Calculated properties

1. C2N2Se (Cmce, no. 64), under 2 GPa: SCAN+rVV10 volume 17.5 Å³/atom [observed: C2N2Se (Pbca) at ambient pressure: volume = 20.38 Å³/atom (diffraction)]
2. V2PdAsS4 (P312, no. 149): PET-MAD-S 1.6 (machine-learned potential) lowest optical phonon at the zone centre (negative if imaginary) -113.5 cm⁻¹
3. La2YAlO6 (I4/m): N12 (remark: doubtful: it includes the strain energy of another functional's geometry) formation energy -3.30 eV/atom
4. Pt2CuAl4 (I4/mmm, no. 139): PET-OMat-S (machine-learned potential) volume 15.2 Å³/atom
5. Li3GaN2 (Ia-3), -1% biaxial strain in the (110) plane: PBEsol hole mass (harmonic mean over directions) 0.715 m_e, energy relative to the unstrained cell 1.449 meV/atom, mean in-plane stress, positive in tension -2.599 GPa
6. W2IrPt (Pmmm, no. 47): PBEsol volume 14.9 Å³/atom
7. Cu6PbWS8 (F-43m, no. 216): HSE06 volume 20.6 Å³/atom
8. HfTaV2O6 (R3, no. 146): BEEF-vdW (remark: not the ground state) magnetic moment 0.50 μB/atom
9. LiPd2In (Fm-3m, no. 225): WC formation energy -0.59 eV/atom
10. CdSe (Fm-3m): rSCAN volume 22.9 Å³/atom [observed: CdSe (P63mc): volume = 28.05 Å³/atom (diffraction)]
11. Ti3ZrO8 (P-42m, no. 111): evGW@r2SCAN calculated smallest direct gap 4.893 eV
12. SrNi2Ga2 (P4/nmm, no. 129): MACE-MPA-0 (machine-learned potential) volume 18.4 Å³/atom
13. Ga6AlPSb6 (Imm2, no. 44): PBEsol (remark: doubtful: the gap is so narrow that the bands may be inverted) hole mass (harmonic mean over directions) 0.188 m_e
14. K2HfBr5I (I4mm, no. 107): LDA (remark: doubtful: it includes the strain energy of another functional's geometry) formation energy -1.81 eV/atom
15. alpha-PbO2-type GeO2, -1% isotropic strain within the (010) plane: SevenNet-0 (machine-learned potential) energy relative to the unstrained cell 2.377 meV/atom, mean in-plane stress, positive in tension -4.052 GPa
16. Hf2SnS5Se (P3m1, no. 156): HSE06+D3(BJ) calculated smallest direct gap 2.248 eV, median energy of the optical transitions 5.969 eV